* alpha-Bi2SeO5 (Aem2), neutral Xe interstitial, 32-atom cell: r2SCAN+rVV10 calculated widest band gap in the vicinity of the Fermi level 3.015 eV, calculated energy gap between occupied and unoccupied states 3.015 eV
* monoclinic Lu2Ti2O7 (lutetium titanate) (No. 12), Ca on the Lu site, 1 in 6: AM05 (remark: doubtful: the moment doesn't fit the electron count, so bands are partly filled on this k-mesh) calculated widest band gap in the vicinity of the Fermi level 3.693 eV, calculated energy gap between occupied and unoccupied states 0.000 eV
* KBaSb (P63/mmc): HLE17 calculated widest band gap in the vicinity of the Fermi level 0.926 eV, calculated energy gap between occupied and unoccupied states 0.926 eV
* tetragonal SrHfO3 (I4/mcm), Zr substituting for Sr, 1 in 8: HSE06 hybrid DFT calculated widest band gap in the vicinity of the Fermi level 4.149 eV, calculated energy gap between occupied and unoccupied states 1.051 eV, M_tot per cell 2 Bohr magnetons, largest atomic spin magnetic moment 0.963 Bohr magnetons [measured: undoped SrHfO3 (cubic perovskite, Pm-3m): band gap = 6.1 eV]
* stannite Cu2HgSiTe4 (No. 121): CAM-B3LYP calculated widest band gap in the vicinity of the Fermi level 3.392 eV, calculated energy gap between occupied and unoccupied states 3.392 eV
* LuOBr (lutetium oxybromide), Te on the Br site in a sheet, 25% Te: optPBE-vdW (remark: doubtful) calculated widest band gap in the vicinity of the Fermi level 1.017 eV
* Pt3S5Te, ultrathin sheet: GFN1-xTB (tight binding) calculated widest band gap in the vicinity of the Fermi level 0.988 eV, calculated energy gap between occupied and unoccupied states 0.988 eV
* monoclinic Cu3F4H2O2 (No. 14): BEEF-vdW (remark: not the ground state) calculated widest band gap in the vicinity of the Fermi level 0.375 eV, calculated energy gap between occupied and unoccupied states 0.375 eV
* orthorhombic K2LiSb (No. 63), neutral Sb-site vacancy, 32-atom cell: RS-DDH (remark: doubtful) calculated widest band gap in the vicinity of the Fermi level 0.653 eV, calculated energy gap between occupied and unoccupied states 0.653 eV
* triclinic LiNa3O5W (No. 2): HSE06 hybrid DFT calculated widest band gap in the vicinity of the Fermi level 5.140 eV, calculated energy gap between occupied and unoccupied states 5.140 eV
* wurtzite-derived N3PZn2: HSE06 hybrid DFT calculated widest band gap in the vicinity of the Fermi level 4.149 eV, calculated energy gap between occupied and unoccupied states 4.149 eV [measured: band gap = 4.2 eV (powder, N K-edge X-ray emission and absorption spectroscopy)]
* trigonal HfS2Se2Zr (No. 156): GW (G₀W₀@r2SCAN) calculated widest band gap in the vicinity of the Fermi level 1.361 eV, calculated energy gap between occupied and unoccupied states 1.361 eV